Computed values

* MgAg2Cd (Fm-3m): vdW-DF-cx mean atomic volume 18 A^3/atom; vs lab value: volume = 18.29 Å³/atom (diffraction)
* ordered ScIn0.5Ga0.5O3 (P-3m1, no. 164): DFT-PBEsol C13 85.66 GPa, C33 264.6 GPa, C44 63.40 GPa
* MgFeAs2O7 (C2, no. 5): DFT-r2SCAN magnetization M 0.4 μ_B/atom
* YFeNi4Se8 (F-43m, no. 216), at 6 GPa: DFT-PBE magnetization M 0.0 μ_B/atom
* MgSnSTe (P4/mmm, no. 123): DFT-PBE E_form -0.6 eV atom⁻¹
* ordered Hf0.5Zr0.5S2 (P1, no. 1): r²SCAN+D3(BJ) mass per unit volume 4.909 g/cm^3, average nearest-neighbor distance ⟨d_NN⟩ 2.539 Å, a 6.891 Å, b lattice parameter 7.295 Å, c lattice constant 11.27 Å
* Mn2Ta2O7 (Fd-3m, no. 227), +0.8% biaxial strain in the (001) plane: DFT-PBE (remark: not the ground state) effective mass of electrons 0.40 mₑ
* CdTe, +2% biaxial strain in the (111) plane: DFT-PBE lowest q = 0 optical phonon frequency ν_opt (minus sign if imaginary) 123.4 cm^-1
* cubic perovskite PbVO3, spins ferromagnetic: WC magnetization M 0.1 μ_B/atom
* Sc2BiAlO6 (R3): RPBE mean atomic volume 12 A^3/atom
* Si4Ge3C (P-43m), -1.5% biaxial strain in the (001) plane: DFT-PBE total density of states (TDOS) at E_F 0.038 states/eV per atom
* PdP2 (C2/c, no. 15): DFT-PBE mean atomic volume 17 A^3/atom
* Ga2CGe (P63/mmc): PET-OMat-S (machine-learned potential) lowest q = 0 optical phonon frequency ν_opt (minus sign if imaginary) 10.08 cm^-1
* HfWSe8 (P422, no. 89): MACE-MPA-0 (machine-learned potential) C44 23.70 GPa
* 6H-BaTiO3, +1% uniaxial strain along [1-100]: rigid-ion Morse (force field) lowest q = 0 optical phonon frequency ν_opt (minus sign if imaginary) 67.39 cm^-1
* ZnSiN2 (R3m, no. 160): DFT-PBEsol C13 95.62 GPa, C33 369.6 GPa, C44 78.13 GPa